Computed values

## Cr<sub>4</sub>AlB<sub>4</sub>(010) slab (Immm)
r2SCAN results
vacuum work function: 4.08 eV

## NaSrGe<sub>2</sub>O<sub>6</sub> (Fm-3m)
r2SCAN+rVV10 results
transport spin polarisation P<sub>t</sub> (negative for minority spin): -100 %
rms electron velocity at the Fermi level: 1.94 10⁵ m/s
minimum plasma energy ħω_p over all directions: 1.79 eV
ρ × λ: 33.5 10⁻¹⁶ Ω m²
ρλ along the best axis: 33.5 10⁻¹⁶ Ω m²
resistivity times electron mean free path along the axis where the product is largest: 33.5 10⁻¹⁶ Ω m²

## Cu<sub>2</sub>HgZn<sub>2</sub> (I4/mmm)
r2SCAN+rVV10 results
enthalpy of formation: 0.03 eV/atom

## IrBO<sub>3</sub>(10-14) slab (R-3c)
r2SCAN results
VBM depth below vacuum: 5.65 eV

## GeAsH (P3m1)
HSE06 results
computed electronic band gap: 2.23 eV

## CuSn<sub>2</sub>Bi<sub>3</sub> (Imm2)
r2SCAN+rVV10 results
shear elastic modulus: 15 GPa
E-modulus: 40 GPa

## TaSi2 (I4/mmm), (001) surface
PBEsol results
surface energy per unit area: 2.14 J/m²

## CdI (R-3m)
r2SCAN+rVV10 results
total magnetic moment per atom: 0.00 μB/atom

## SrCN<sub>2</sub> (Pnnm)
an optimally tuned hybrid with spin-orbit coupling results
computed electronic band gap: 6.18 eV

## PbGeO<sub>3</sub> (Cmc2<sub>1</sub>)
r2SCAN results
calculated density: 6.68 g/cm3
energy above the lowest-energy combination of other phases: 56 meV/atom
E<sub>coh</sub>: 4.64 eV/atom
measured: PbGeO3 (phase not stated): density 6.54 g/cm³ (single crystal)

## LiNi<sub>3</sub> (Pm-3m)
r2SCAN results
total magnetic moment per atom: 0.41 μB/atom

## Na<sub>2</sub>AlTaO<sub>5</sub>(011) slab (Cc)
r2SCAN results
surface energy per unit area: 1.18 J/m²

## Si<sub>4</sub>As<sub>2</sub>O<sub>11</sub> (P1)
QSGW with the vertex results
QP energy gap at the vertex-corrected QSGW level: 9.06 eV
minimum direct band gap from QSGW with vertex corrections: 9.15 eV

## CuZnAuSiTe4 (I-4), temperature: 600, bands: hse06, carriers: electrons, doping: 19
phonons at Γ and the response to a field (r2SCAN+rVV10) results
static permittivity entered in the AMSET transport calculation: 14.1
effective polar phonon energy: 19 meV

## Cu<sub>2</sub>HgTiSe<sub>4</sub> (P-42m), temperature: 600, bands: hse06, carriers: holes, doping: 19
strained cells' stresses (r2SCAN) results
longitudinal modulus used as AMSET input: 56 GPa

## Al<sub>4</sub>Zr<sub>3</sub>O<sub>12</sub> (P4/nbm), temperature: 300
Boltzmann equation in the hybrid HSE06 results
direction-averaged lattice thermal conductivity κ<sub>lat</sub> at room temperature from the HSE06 phonon BTE: 7.13 W/(m·K)
lowest principal lattice thermal conductivity (LTC) at room temperature from an HSE06 phonon BTE calculation: 7.04 W/(m·K)
ratio of maximum to minimum directional lattice thermal conductivity at room temperature from the Boltzmann transport equation with HSE06: 1.02
HSE06 mean relative line width of the phonon modes at room temperature from the Peierls-Boltzmann equation: 1.82 %
relative weight of the Wigner coherence term in κ<sub>lat</sub> at room temperature (BTE with the HSE06 hybrid functional): 12.57 %

## TiTa<sub>6</sub>MnFe<sub>8</sub>Sb<sub>8</sub> (F-43m)
r2SCAN results
maximum local magnetic moment: 3.65 Bohr magnetons
saturation magnetisation μ_0M_s: 0.03 T
magnitude of the spin polarisation P at the Fermi energy: 100 %
magnetic energy difference ΔE = E<sub>other</sub> − E<sub>FM</sub> (lowest-energy other order): 9 meV per magnetic atom

## AgHgZn (I4mm)
r2SCAN+rVV10 results
cell volume per atom: 17.4 Å³ per atom

## CsRbGa<sub>2</sub>TaO<sub>5</sub>(AsO<sub>4</sub>) (P2<sub>1</sub>2<sub>1</sub>2<sub>1</sub>)
r2SCAN results
cell volume per atom: 18.1 Å³ per atom

## K<sub>2</sub>CdSnTe<sub>4</sub> (I-4)
r2SCAN results
total magnetic moment per atom: 0.00 μB/atom

## zircon-type YAsO<sub>4</sub>, temperature: 300
Boltzmann equation in r2SCAN results
direction-averaged lattice contribution to the thermal conductivity at room temperature from Boltzmann transport theory at the r2SCAN level: 13.41 W/(m·K)
worst-direction phonon thermal conductivity k<sub>ph</sub> at room temperature (Boltzmann transport, r2SCAN): 11.12 W/(m·K)
r2SCAN Boltzmann-transport lattice thermal conductivity anisotropy (highest/lowest direction) at room temperature: 1.62
mean relative phonon linewidth at room temperature (BTE, r2SCAN): 1.21 %
r2SCAN BTE coherent share of κ<sub>lat</sub> at room temperature: 3.25 %

## spinel ZnFe<sub>2</sub>O<sub>4</sub>, temperature: 300
r2SCAN+U results
4-phonon to total scattering rate ratio τ<sub>4ph</sub>⁻¹/τ<sub>tot</sub>⁻¹ for heat-carrying modes (phonon BTE, r2SCAN+U, 300 K): 5.9 %
phonon mean free path at 50% cumulative lattice thermal conductivity at room temperature (BTE, r2SCAN+U): 166.1 nm

## hauerite (MnS2) (Pa-3)
r2SCAN results
total magnetic moment per atom: 0.00 μB/atom

## MgHgZn<sub>2</sub>Se<sub>4</sub> (I-42m)
r2SCAN+rVV10 results
calculated density: 5.62 g/cm3
energy above the lowest-energy combination of other phases: 29 meV/atom
E<sub>coh</sub>: 2.91 eV/atom

## Al<sub>3</sub>BS<sub>6</sub> (P2<sub>1</sub>)
time-dependent r2SCAN results
TDDFT principal electron energy-loss peak position: 20.0 eV

## B2 NiAl (Pm-3m)
PBEsol, Reuss's bound at 300 K results
PBEsol Reuss bulk modulus K<sub>R</sub> at room temperature: 164.7 GPa
measured: bulk modulus 158 GPa

## LiAlSiS<sub>4</sub> (Pnma)
r2SCAN results
enthalpy of formation: -1.08 eV/atom

## D019 Ti<sub>3</sub>In
PBEsol results
calculated density: 6.15 g/cm3
energy above the lowest-energy combination of other phases: -26 meV/atom
electronic density of states at the Fermi level N(E<sub>F</sub>): 0.76 per eV per atom

## La<sub>2</sub>ScAlO<sub>6</sub> (P2<sub>1</sub>/c)
r2SCAN, of the electrons alone, at long wavelengths results
birefringence magnitude: 0.040
index of refraction: 2.132

## Cs<sub>3</sub>Cu<sub>5</sub>O<sub>4</sub> (C2/m)
r2SCAN results
enthalpy of formation: -0.83 eV/atom

## HoTaC<sub>2</sub> (R-3m)
r2SCAN results
remark: 4f levels left out
computed electronic band gap: 0.00 eV

## Nd<sub>2</sub>BiO(001) slab (P4/nmm)
r2SCAN results
vacuum work function: 2.29 eV